ScOs2 (P63/mmc): theory against experiment

Lattice constant c: calculated: vdW-DF-cx 8.458 Å; HSE 8.506 Å; HSE06+D3 8.485 Å; GGA-PBE 8.531 Å; GGA-PBEsol 8.454 Å; r²SCAN 8.57 Å; BLYP 8.645 Å; LAK 8.56 Å; PBE0 8.551 Å; vdW-DF3-opt2 8.479 Å; r²SCAN+rVV10 8.489 Å; HSEsol 8.534 Å; DFT-LDA 8.393 Å; rev-vdW-DF2 8.488 Å | expt.: 8.484 Å (C14); 8.484 Å (hexagonal Laves C14, MgZn2-type, 300 K, powder XRD); 8.505 Å (MgZn2 type (C14))
Debye temperature: calculated: GGA-PBEsol 288.6 K; r²SCAN 285 K; PET-OMAD-S (machine-learned potential) 284.4 K | expt.: 319 K (hexagonal Laves C14, MgZn2-type, calorimetric, low-temperature heat capacity)
Lattice constant a: calculated: r²SCAN+rVV10 5.172 Å; r²SCAN0 5.161 Å; HSE 5.142 Å; GGA-PBEsol 5.164 Å; vdW-DF2 5.328 Å; PBE+D3 5.175 Å; LAK 5.223 Å; r²SCAN+D4 5.175 Å; DFT-LDA 5.133 Å; GGA-PBE 5.213 Å; PBE0 5.157 Å; r²SCAN 5.17 Å; revPBE 5.234 Å; SCAN 5.153 Å | expt.: 5.179 Å (hexagonal Laves C14, MgZn2-type, 300 K, powder XRD); 5.179 Å (C14); 5.188 Å (MgZn2 type (C14))